InPSTe2 (Imm2), at 2 GPa by OFR2 => calculated bandgap energy 0.0 eV
Bi2Sr5OTe (P4/mmm), at 1.5 GPa by DD-PBE0 => calculated bandgap energy 1.2 eV
Ti2ZrRuN4 (P-6m2), at 6 GPa by HSE12 => calculated bandgap energy 0.0 eV
zirconium hafnium aluminum nitride Zr4HfAlN6 (C2/m), +1% biaxial strain in the (001) plane by HISS => calculated bandgap energy 0.0 eV
Sc2S2Te (Immm), +3% biaxial strain in the (001) plane by QSGW => calculated bandgap energy 2.6 eV
Ce2GeCl2 (P-3m1) by MS1 => calculated bandgap energy 0.0 eV
Pb3Mg2S3Se2 (Imm2), at 2 GPa by DFT (PBEsol) => calculated bandgap energy 0.5 eV
Pb2SnO4 (I4/mmm), at 12 GPa by hybrid DFT (HSE06) => calculated bandgap energy 3.0 eV
tin zinc sulfide SnZnS2 (P-3m1) by hybrid DFT (HSE06) => calculated bandgap energy 0.0 eV
tetragonal CdCu2GeSe4, -2.4% uniaxial strain along [110] by hybrid DFT (HSE06) => calculated bandgap energy 0.9 eV; vs measured: unstrained CdCu2GeSe4 (tetragonal stannite, I-42m): band gap = 1.2 eV (single crystal, 300 K, optical absorption)
Al4GaN2P3 (R3m), -0.8% biaxial strain in the (10-10) plane by hybrid DFT (HSE06) => calculated bandgap energy 0.5 eV
C4H16Cl6N2Pt (Immm) by r2SCAN+rVV10 => calculated bandgap energy 2.6 eV
PdSBr (C2/m) by vdW-DF-cx => calculated bandgap energy 0.5 eV
ordered Mg0.2Zn0.8S0.2Te0.8 (I-4m2), +1.5% uniaxial strain along [110] by DFT (r2SCAN) => calculated bandgap energy 1.8 eV
ordered ScTe0.75Se0.25 (Pm-3m), Imma order with 50% unlike pairs by DFT (r2SCAN) => calculated bandgap energy 0.0 eV
La4Ru4AlGa (C2), -1.2% biaxial strain in the (100) plane by AM05 => calculated bandgap energy 0.0 eV